Computed values

Task: estimate the SOGGA11 result for the Ti-Pd compound TiPd₂ (I4/mmm) (-3% [001] uniaxial strain).
Answer: lowest zone-centre optic mode frequency (negative when imaginary) 126.7 cm-1

Task: estimate the r²SCAN result for MgCdO2 (R3m) (at 8 GPa) (remark: without LO-TO splitting).
Answer: highest phonon wavenumber at q = 0 (without LO–TO splitting) 628 cm-1

Q: What does GGA-PBEsol give for Li2AuInCl6 (R3)?
A: The stiffness matrix element C13 is 12.75 GPa, the stiffness matrix element C33 is 32.79 GPa, the stiffness matrix element C44 is 5.58 GPa, the Hill-averaged Poisson ratio is 0.355, the polycrystalline longitudinal sound velocity is 2.857 km/s and the polycrystalline shear wave velocity is 1.353 km/s.

Q: What does GGA-PBEsol give for Hf₂NbN₂ (hafnium niobium nitride) (R3̄m)?
A: The phonon contribution to the basal-plane electrical resistivity at 300 K is 60.41 μΩ cm, the phonon-induced electrical resistivity in the c direction at 300 K is 22.12 μΩ cm, the λe-ph is 0.813 and the electronic mean free path ℓ at 300 K is 3.324 nm.

Q: What does GGA-PBEsol give for Cs₃NaAu₂AsP (Pm) (remark: doubtful: it relaxed to a cell whose proportions differ from the given one's by over 8%; without LO-TO splitting)?
A: The highest phonon wavenumber at q = 0 (without LO–TO splitting) is 301 cm-1.

Q: What does LDA give for CoWF₆ (cobalt tungsten fluoride) (R3̄) (remark: doubtful: it relaxed to a cell whose proportions differ from the given one's by over 8%)?
A: The average volume per atom is 11.3 Å³ per atom.

Q: What does GGA-PBEsol give for SnC5Si2 (Amm2)?
A: The ΔEf is 1.01 eV atom⁻¹.

Q: What does r²SCAN+D3(BJ) give for Ag₂ZrCl₆ (silver zirconium chloride) (R3̄) ((0001) in-plane biaxial strain of +1%) (remark: without LO-TO splitting)?
A: The highest phonon wavenumber at q = 0 (without LO–TO splitting) is 326 cm-1.

Q: What does MACE-MPA-0+D3(BJ) (machine-learned potential) give for K₂SiAs₂ (Ibam)?
A: The ΔEf is -0.47 eV atom⁻¹.

Task: estimate the optB88-vdW result for VPbO₂ (vanadium lead oxide) (R3̄m) (-2% [112̄0] uniaxial strain).
Answer: N(E) within ~0.2 eV of EF 0.832 states/eV per atom, mean Fermi speed 2.366 10⁵ m/s, electron spin polarization in an energy window around EF 89.29 % and largest single-site spin moment (m_max) 1.669 Bohr magnetons

Task: estimate the GGA-PBEsol result for half-Heusler NbIrGe (F-43m).
Answer: average volume per atom 17.6 Å³ per atom
Measurements on NbIrGe (Pnma) find a volume of 15.52 Å³/atom (diffraction).

Task: estimate the LDA result for InAl₄P₅ (indium aluminum phosphide) (I4̄).
Answer: ΔEf -0.56 eV atom⁻¹